VP [I4_1md]
functional: r2SCAN+rVV10
theoretical band gap: 0.00 eV

LaTbO3 [Pnma], no spin
functional: r2SCAN+U
remark: 4f levels left out
theoretical band gap: 4.91 eV

InCa3SbTe3 [Pm-3m]
functional: r2SCAN+rVV10
theoretical band gap: 0.00 eV

SnMn3Nb12 [Fm-3]
functional: r2SCAN
theoretical band gap: 0.00 eV

ScGa2N3 [R3m], no spin
functional: r2SCAN
theoretical band gap: 0.00 eV

GaCuMn4 [P4/mmm]
functional: r2SCAN
theoretical band gap: 0.00 eV

WV6O12 [R-3]
functional: HSE06
theoretical band gap: 2.05 eV

YSbSe4 [P-3m1]
functional: r2SCAN+rVV10
theoretical band gap: 0.00 eV

Cr3Pt4Ga [Cmmm]
functional: r2SCAN
theoretical band gap: 0.00 eV

ZrGaSc2MgN5 [P3m1]
functional: r2SCAN
theoretical band gap: 1.26 eV

ScOBr [P2_13]
functional: HSE06
theoretical band gap: 5.23 eV

AlAgO2 [Pna2_1]
functional: r2SCAN
theoretical band gap: 1.28 eV
observed: band gap = 2.95 eV (powder)

Mn3SiBi2 [P-6m2]
functional: r2SCAN+rVV10
theoretical band gap: 0.00 eV

Li3Be2As2Cl [I4/mmm]
functional: HSE06
theoretical band gap: 1.86 eV

NiFeTb2C2 [P4_2/mnm]
functional: r2SCAN
remark: 4f levels left out
theoretical band gap: 0.00 eV

BiK18P5 [Cm]
functional: r2SCAN+rVV10
theoretical band gap: 0.55 eV